Simulation summary

Y2Hf5O13 (P1)
functional: DFT-PBE
calculated direct band gap: 4.32 eV

Ruddlesden–Popper Sr$_4$Ti$_3$O$_{10}$
functional: DFT-HSE06
calculated direct band gap: 3.72 eV

ZrO(CN2) (Imm2)
functional: DFT-HSE06
calculated direct band gap: 4.09 eV

BaC$_2$ (C2/c, no. 15)
functional: DFT-HSE06
calculated direct band gap: 3.26 eV

Cs2TiO3 (Cmcm)
functional: HSEsol
calculated direct band gap: 5.18 eV
mass density: 4.44 g cm⁻³
decomposition energy (negative if stable): 10 meV per atom

Tl3OI (Pnma)
functional: DFT-HSE06
calculated direct band gap: 1.76 eV

Cs$_2$CuAlF$_6$ (P4/mmm, no. 123)
functional: DFT-HSE06
calculated direct band gap: 4.59 eV

LaSeS (C2/m, no. 12)
functional: DFT-HSE06
calculated direct band gap: 2.43 eV

CsCoFeO$_4$ (P31c, no. 159)
functional: DFT-r2SCAN
calculated direct band gap: 1.19 eV

K$_2$ZnTe$_2$ (I4/mmm, no. 139)
functional: DFT-HSE06
calculated direct band gap: 3.42 eV
experiment: K2ZnTe2 (Ibam): band gap = 3.0 eV (powder, optical)

La$_2$PdPtBi$_2$ (P$\bar{4}$m2, no. 115)
functional: DFT-HSE06
calculated direct band gap: 0.27 eV
mass density: 10.05 g cm⁻³
decomposition energy (negative if stable): 0 meV per atom

CuAsO$_4$ (C2/c, no. 15)
functional: DFT-r2SCAN
calculated direct band gap: 0.58 eV

LiCu$_2$O$_2$ (Pnma, no. 62)
functional: DFT-HSE06
calculated direct band gap: 2.56 eV

BaHPO4·H2O (P1)
functional: DFT-HSE06
calculated direct band gap: 7.48 eV

BeMoN$_2$ (P6$_3$mc, no. 186)
functional: DFT-HSE06
calculated direct band gap: 1.92 eV

KMg$_2$Zn$_2$P$_3$ (R$\bar{3}$m, no. 166)
functional: DFT-HSE06
calculated direct band gap: 2.17 eV

RbZnP (P6$_3$/mmc, no. 194)
functional: DFT-HSE06
calculated direct band gap: 1.50 eV

Cs$_2$Ca$_2$BrCl$_5$ (Amm2, no. 38)
functional: DFT-HSE06
calculated direct band gap: 5.90 eV

ErBrF$_2$ (P4$_2$/mnm, no. 136)
functional: DFT-HSE06
remark: 4f levels left out
calculated direct band gap: 6.22 eV

CsPaO$_3$ (Pm$\bar{3}$m, no. 221)
functional: DFT-HSE06
calculated direct band gap: 4.95 eV
mass density: 7.97 g cm⁻³

NiFeO$_2$F (P$\bar{1}$, no. 2)
functional: DFT-HSE06
calculated direct band gap: 3.08 eV

MgSnO3 (R32)
functional: r2SCANh
calculated direct band gap: 4.11 eV
mass density: 5.70 g cm⁻³
decomposition energy (negative if stable): 24 meV per atom

BeB$_4$C$_2$N$_2$ (P1, no. 1)
functional: DFT-r2SCAN
calculated direct band gap: 2.93 eV

NaSbO$_3$ (Im$\bar{3}$, no. 204)
functional: DFT-r2SCAN
calculated direct band gap: 1.93 eV
experiment: NaSbO3 (ilmenite, R-3): band gap = 3.6 eV